Zn3P2S8 (P-4n2) by HSE06 => calculated bandgap energy 3.40 eV [experimental value: band gap 3.12 eV (optical)]